DFT results

* Ni3Ga(110) surface (space group Pm-3m, no. 221), top layer half a plane of Ni, then NiGa: DFT (r2SCAN) sphere-integrated magnetic moment of the topmost nickel atoms 0.51 Bohr magnetons
* Ba2HoRuO6 (space group Fm-3m), Ho and Ru on each other's sites, charge: 0: DFT (r2SCAN) close anti-site pair energy 3.03 eV
* BaRh2B2(001) surface (space group I4/mmm, no. 139), top layer half a plane of Ba, then B: DFT (r2SCAN) average surface stress (f_xx + f_yy)/2 (positive in tension) 0.5 N/m
* α-gallium trifluoride, cerium-for-gallium substitution (CeGa): r²SCAN with HSE06 band edges unpaired-electron count n_unp at a net charge of +1 0.00, unpaired-electron count n_unp at a net charge of 0 1
* Ba3InCl3F6(10-10) surface (space group P63/m, no. 176), top layer Cl, then Ba and 2 F, from the bulk band edges: hybrid DFT (HSE06) EA 1.73 eV
* CuP2O6 (copper(II) metaphosphate) (space group C2/c, no. 15): DFT (r2SCAN) atomic volume 11.9 Å³/atom; vs measured: volume 11.86 Å³/atom (diffraction)
* L21 Ni2TiSn(111) surface, top layer Ni, then Sn: DFT (r2SCAN) WF 3.99 eV
* CaZn2Sb2 (space group P-3m1, no. 164), zinc-on-antimony antisite (ZnSb), at the allowed chemical potentials that minimize its formation energy: r²SCAN+rVV10 with HSE06 band edges defect formation energy with E_F halfway between the VBM and CBM 1.61 eV
* ZnS2O6Cl2 (space group P-3, no. 147): r²SCAN+rVV10 overall nucleus-to-nucleus thickness of the 2D sheet 7.23 Å, lattice strain on going from bulk to free-standing monolayer 0.2 %, basal spacing of the crystal 9.57 Å, closest atomic contact between neighboring layers 3.66 Å
* olivine-type CaYGaO4(100) surface, top layer GaO, then 2 O, from the bulk band edges: DFT (r2SCAN) EA 2.66 eV
* Y5Ru2 (space group C2/c, no. 15), Ru–Y antisite pair, charge: 0: DFT (r2SCAN) close anti-site pair energy 4.68 eV
* ordered SrI0.5Br1.5 (space group R-3m, no. 166): r²SCAN+rVV10 E_exf per unit area 9.1 meV Å⁻², per-atom exfoliation energy 57 meV per atom, monolayer IP 7.55 eV, electron affinity (EA) of a single layer 2.28 eV
* CaIn2O4 (calcium indate) (space group Fd-3m, no. 227), missing calcium atom (VCa): r²SCAN with HSE06 band edges emission FWHM at room temperature for electron capture in charge state -1 0.60 eV
* cubic antiperovskite manganese copper nitride, dilute solid solution of aluminum: DFT (r2SCAN) (remark: it replaces Cu; with a chemical potential of 0.0 eV for the replaced atom) E_sol relative to the pure solute element -0.42 eV
* Zr5AlPb2(101) surface (space group I4/mcm, no. 140), top layer Zr, then Pb: DFT (r2SCAN) WF 3.69 eV
* MgBeSi2P4 (space group I-4), (101) surface, ending in half a plane of Mg over P and Be, from the bulk band edges: hybrid DFT (HSE06) VBM depth below vacuum 5.47 eV
* CaGe4O9 (space group C2), Ge vacancy, site 4c at 0.22 0.29 0.32: r²SCAN with HSE06 band edges (remark: further charges may be stable) unpaired-electron count n_unp at a net charge of +4 0.00, unpaired-electron count n_unp at a net charge of +3 1, unpaired-electron count n_unp at a net charge of +2 0.00, unpaired-electron count n_unp at a net charge of 0 0.00, unpaired-electron count n_unp at a net charge of -1 1, unpaired-electron count n_unp at a net charge of -2 0.00
* MnC2O4·2H2O (space group C2/c), (001) surface, ending in 2 O over CH2, from the bulk band edges: hybrid DFT (HSE06) VBM depth below vacuum 7.69 eV
* α-SrCN2 (space group Pnma), interstitial Sr, in the growth that favours it most: r²SCAN with HSE06 band edges (remark: further charges may be stable) defect formation energy with E_F halfway between the VBM and CBM 1.18 eV
* trirutile zinc tantalate(100) surface, top layer 3 O, then ZnTa2, from the bulk band edges: DFT (r2SCAN) EA 4.51 eV
* Na4CdP2 (space group R-3m), (10-14) surface, ending in Na (out of NaP) over P (out of NaP) and Na: r²SCAN+rVV10 specific surface energy 0.44 J/m^2
* DyPtSb(100) surface (space group F-43m, no. 216), top layer Pt, then DySb, from the bulk band edges: hybrid DFT (HSE06) (remark: 4f levels left out) EA 3.49 eV
* anorpiment (arsenic(III) sulfide), (001) surface plane, top layer S, then As, S, As, S and S, from the bulk band edges: hybrid DFT (HSE06) VBM depth below vacuum 6.01 eV
* eta-Ta2N3 (space group Pnma): DFT (r2SCAN) electronic density of states N(E_F) with SO coupling 0.26 per eV per atom, cohesive energy with SOC 7.11 eV atom⁻¹
* monoclinic gallium(III) oxide, hafnium-sulfur pair (HfGa–SO): hybrid DFT (HSE06) (remark: Hf_Ga–S_O(+5) may not be converged; the host may rearrange around Hf_Ga–S_O(+5)) total magnetic moment in charge state +5 0 Bohr magnetons
* pilsenite (Bi4Te3), (10-11) surface plane, top layer Te, then Bi: r²SCAN+rVV10 average surface stress (f_xx + f_yy)/2 (positive in tension) 0.6 N/m
* cubic Sc2O3 (space group Ia-3), vacancy of O next to a vacancy of O: DFT (r2SCAN) binding energy (v_O⁺² + v_O⁺² -> (v_O-v_O)⁺⁴, > 0 is attractive) -0.77 eV, binding energy (v_O⁺¹ + v_O⁺² -> (v_O-v_O)⁺³, > 0 is attractive) -0.35 eV, binding energy (v_O⁺¹ + v_O⁺¹ -> (v_O-v_O)⁺², > 0 is attractive) -0.16 eV, binding energy (v_O⁰ + v_O⁺¹ -> (v_O-v_O)⁺¹, > 0 is attractive) 0.37 eV, binding energy (v_O⁰ + v_O⁰ -> (v_O-v_O)⁰, > 0 is attractive) 0.20 eV, binding energy (v_O⁻¹ + v_O⁰ -> (v_O-v_O)⁻¹, > 0 is attractive) 0.39 eV
* BaMo3O10 (barium trimolybdate) (space group P21/c, no. 14), yttrium-for-barium substitution (YBa): r²SCAN with HSE06 band edges (remark: further charges may be stable) donor level (+1/0) above E_v 3.16 eV, donor level (+1/0) below E_c 0.60 eV
* CsYP2O7 (cesium yttrium pyrophosphate) (space group P21/c, no. 14), (010) surface plane, top layer O, then O: DFT (r2SCAN) specific surface energy 0.84 J/m^2
* scheelite-type yttrium orthovanadate, hydrogen in an interstitial position (H_i): r²SCAN with HSE06 band edges donor level (+1/0) above E_v 3.11 eV, donor level (+1/0) below E_c 1.29 eV
* LuBiO3 (space group Pnma, no. 62), missing oxygen atom (VO), on the 8d position, fractional coordinates 0.18, 0.56, 0.67: r²SCAN with HSE06 band edges (remark: further charges may be stable) spectral width of the emission at room temperature (h⁺ capture, initial q = 0) 0.50 eV
* CuZnCr4Se8(111) surface (space group F-43m, no. 216), top layer Cr, then Cu: DFT (r2SCAN) WF 3.94 eV